Computed values

Q: What does GGA-PBEsol give for CaIn2CdCl6 (space group No. 146)?
A: The compression modulus is 27 GPa.

Task: estimate the PET-OMat-S (machine-learned potential) result for Hf3ZrFe8 (space group No. 160).
Answer: volume 14.1 A^3/atom

Task: estimate the GGA-PBEsol result for WGaI6 (space group No. 216).
Answer: formation energy per atom -0.24 eV per atom

Q: What does GGA-PBEsol give for Ge2Bi2Te5 (space group No. 8)?
A: The formation energy per atom is -0.10 eV per atom.
Experiment gives Ge2Bi2Te5 (P-3m1) a formation enthalpy of -210 kJ/mol (powder, 298 K, EMF of concentration cells).

Q: What does GGA-PBEsol give for MgIrLi2 (space group I4/mmm)?
A: The formation energy per atom is -0.03 eV per atom.

Task: estimate the HISS result for Ir4SiGe (space group No. 31) (applied [100]–[001] shear of +3.6%).
Answer: calculated bandgap 0.00 eV

Task: estimate the MVS result for Ti4Mn3Ru (space group Pmmm) (remark: doubtful).
Answer: calculated bandgap 0.00 eV

Task: estimate the vdW-DF2 result for Pb2Hg2SnSe5 (space group No. 160).
Answer: density of states N(E) averaged over approximately EF ± 0.4 eV 0.227 states/eV per atom

Task: estimate the r²SCAN result for HgGe3C2 (space group No. 156).
Answer: calculated density 7.277 g/cm³, average nearest-neighbor distance 2.005 angstrom, unit-cell parameter a 3.506 angstrom, unit cell dimension c 9.483 angstrom and avg. NN distance at the Hg site (3 neighbors) 2.314 angstrom

Task: estimate the GGA-PBEsol result for BaRhPb3 (space group No. 107).
Answer: lowest optical-branch frequency at the BZ center (negative for an imaginary mode) 49.36 cm⁻¹

Q: What does PET-OMAD-S (machine-learned potential) give for Ta8Zn (space group No. 139)?
A: The lowest optical-branch frequency at the BZ center (negative for an imaginary mode) is 61.59 cm⁻¹.

Q: What does GGA-PBEsol give for Co2Sn3 (space group P-4c2) (-1% biaxial strain in the (001) plane) (remark: doubtful)?
A: The spin polarization near the Fermi level is -8.75 %, the largest on-site spin moment is 0.455 Bohr magnetons and the E_strain is 2.557 meV per atom.